DFT results

With HSE06, we obtain for trigonal Cs<sub>3</sub>Sb<sub>2</sub>Cl<sub>9</sub> (#164) (on the lattice of Cs3As2Cl9) an average nearest-neighbour interatomic distance of 2.814 Å and a Sb-site bond length averaged over the 3 nearest neighbours of 2.492 Å.

Calculations on Al9 Hf1 Ta2 (#69) with r2SCAN yield a volume of 16.1 Å3/atom.

With PET-OMat-S (machine-learned potential), we obtain for As1 Bi2 Lu4 P1 (#10) a softest optical mode frequency at q = 0 (negative if unstable) of 51.67 cm-1.

Calculations on Ga1 Sn1 Sr2 (#38) with HSE06 yield a calculated VBM–CBM gap of 0.00 eV.

With PBEsol, we obtain for Ga3 In2 P3 S3 (#25) a calculated VBM–CBM gap of 1.06 eV.

Calculations on ordered Ga<sub>0.5</sub>Al<sub>0.5</sub>Bi (#122) with r2SCAN yield a volume of 32.2 Å3/atom.

Calculations on YZnSn2 (P4/nmm) with HSE06 yield a DOS near E<sub>F</sub> (about ±0.2 eV) of 0.358 states/eV per atom.

Calculations on ordered Ga<sub>0.2</sub>Al<sub>0.8</sub>As (#82) with revTPSS (remark: doubtful: it includes the strain energy of another functional's geometry) yield a formation enthalpy of -0.42 eV/atom.

With PET-OMat-S (machine-learned potential), we obtain for CaPd2Sn (R-3m) (+4.5% uniaxial strain along [1-100]) a volume of 21.8 Å3/atom.

With PBEsol, we obtain for Ir2 Mg1 Ta1 (#225) (remark: without LO-TO splitting) a highest Γ-point phonon frequency of 323 cm-1.

With PET-MAD-S 1.6 (machine-learned potential), we obtain for H1 I1 K2 S1 (#11) (remark: without LO-TO splitting) a highest Γ-point phonon frequency of 2617 cm-1.

With PBEsol, we obtain for O4 Sb1 Sc1 (#65) a formation enthalpy of -2.45 eV/atom.

With PET-OMat-S (machine-learned potential), we obtain for Ba2RuRhGe2 (P-4m2) a softest optical mode frequency at q = 0 (negative if unstable) of 86.86 cm-1.

Calculations on Au1 Ca1 Cu4 (#216) with PET-MAD-S 1.6 (machine-learned potential) yield a formation enthalpy of -0.22 eV/atom.

With vdW-DF-cx, we obtain for Ba1 Ca1 Fe1 O6 Sr1 (#216) a DOS near E<sub>F</sub> (about ±0.2 eV) of 0.379 states/eV per atom, a spin polarisation in the vicinity of the Fermi level of -91.37 % and a maximum site-projected spin moment of 2.242 μ_B.

With PET-OMAD-S (machine-learned potential), we obtain for S1 Te2 Zn3 (#44) (remark: without LO-TO splitting) a highest Γ-point phonon frequency of 301 cm-1.

With EAM (force field), we obtain for Mg1 Pd1 Pt6 (#225) (remark: without LO-TO splitting) a highest Γ-point phonon frequency of 406 cm-1.

With PET-MAD-S 1.6 (machine-learned potential), we obtain for K5 Na1 O2 Po1 (#123) a softest optical mode frequency at q = 0 (negative if unstable) of 62.13 cm-1.

With PBEsol, we obtain for Ba1 La3 Pd1 (#107) a formation enthalpy of -0.09 eV/atom.

With PET-OMat-S (machine-learned potential), we obtain for Al2 S1 Se3 Tl2 (#156) (-3% biaxial strain in the (0001) plane) a volume of 22.6 Å3/atom.

With PET-OMat-S (machine-learned potential), we obtain for tetragonal Pt<sub>2</sub>Si a volume of 15.7 Å3/atom. When it is measured, the volume is 15.49 Å³/atom (diffraction).

With PBEsol, we obtain for CGe (Pmm2) a volume of 12.1 Å3/atom.

With HSE12, we obtain for Co2 P2 Zr1 (#139) a volume of 12.5 Å3/atom.

Calculations on ordered Zn<sub>0.5</sub>Cd<sub>0.5</sub>At<sub>2</sub> (#17) (+1.8% shear strain between [010] and [001]) with PBEsol yield an E(ε) − E(0) of 0.377 meV per atom and a shear stress component of 0.168 GPa.